r2SCAN+D3(BJ)-ATM predicts that CsAuO (I4/mmm) has a V/N of 26.5 A^3/atom. In the lab, it shows a volume of 26.54 Å³/atom (diffraction).
DFT-r2SCAN predicts that Cu4Ni2Y (No. 139) has a V/N of 13.3 A^3/atom.